ordered Rb0.5Na0.5F in P4/mmm, tetragonal by PBEsol => cell volume per atom 18.4 Å³/atom
ordered Cs2Sb1.5P1.5 in Cm, monoclinic by PBE => cell volume per atom 45.7 Å³/atom
CdSn2O3 in Cm, monoclinic by PBE => cell volume per atom 18.7 Å³/atom
CoPtSi2 in Pmn21 by PBEsol => cell volume per atom 13.2 Å³/atom
Li4NH (lithium nitride hydride) in I41/a, tetragonal by PBEsol => cell volume per atom 9.5 Å³/atom [observed: volume 9.79 Å³/atom (293 K, diffraction)]
half-Heusler lithium zinc phosphide by PET-OMAD-S (machine-learned potential) => cell volume per atom 15.2 Å³/atom [observed: volume 16.08 Å³/atom (diffraction)]
InBi (indium bismuthide) in P4/nmm, tetragonal by SevenNet-l3i5 (machine-learned potential) => cell volume per atom 31.4 Å³/atom [observed: volume 29.88 Å³/atom (diffraction)]
ordered Ge0.25Si0.75 in P3m1, trigonal by LDA => cell volume per atom 20.3 Å³/atom
TiVCo2Si2 in P21/m, monoclinic by PET-OMat-S (machine-learned potential) => cell volume per atom 12.5 Å³/atom
ordered Hf0.5Zr0.5O2 in P21, monoclinic by MACE-MPA-0 (machine-learned potential) => cell volume per atom 11.5 Å³/atom
Ba4TiSn3O12 in Im-3m, cubic by MACE-MPA-0 (machine-learned potential) => cell volume per atom 14.2 Å³/atom
Lu (lutetium) in P63/mmc, hexagonal by PET-MAD-S 1.6 (machine-learned potential) => cell volume per atom 28.1 Å³/atom [observed: volume 29.69 Å³/atom (diffraction)]
Sb4S3Se3 in P21/m by MACE-MPA-0+D3(BJ) (machine-learned potential) => cell volume per atom 25.8 Å³/atom
chalcopyrite cadmium germanium phosphide by r²SCAN => cell volume per atom 22.5 Å³/atom [observed: volume 22.15 Å³/atom (diffraction)]
MoFePtNi in P4mm, tetragonal by PET-OMat-S (machine-learned potential) => cell volume per atom 13.5 Å³/atom
Rb2PtC2 in P-3m1 by PBE => cell volume per atom 27.1 Å³/atom [observed: volume 26.08 Å³/atom (diffraction)]
CoC2N2S2 in C2/m, monoclinic by rev-vdW-DF2 => cell volume per atom 14.7 Å³/atom [observed: volume 16.55 Å³/atom (2 K, diffraction)]
Mg2Zn3CdO6 in Cm, monoclinic by LDA => cell volume per atom 12.1 Å³/atom
LiMgPdHg in F-43m, cubic by PBE => cell volume per atom 17.3 Å³/atom
TlGaSeTe in Fmmm, orthorhombic by PBEsol => cell volume per atom 27.6 Å³/atom
fcc lithium by PBEsol => cell volume per atom 20.0 Å³/atom [observed: volume 21.35 Å³/atom (diffraction)]
ferroelectric lithium tantalate in R3c, rhombohedral by PBE => cell volume per atom 10.8 Å³/atom [observed: volume 10.56 Å³/atom (diffraction)]
Ga2Al2AsP3 in Fmm2 by SevenNet-l3i5 (machine-learned potential) => cell volume per atom 21.4 Å³/atom
orthorhombic TiNiSi by PBEsol => cell volume per atom 12.8 Å³/atom [observed: volume 13.19 Å³/atom (diffraction)]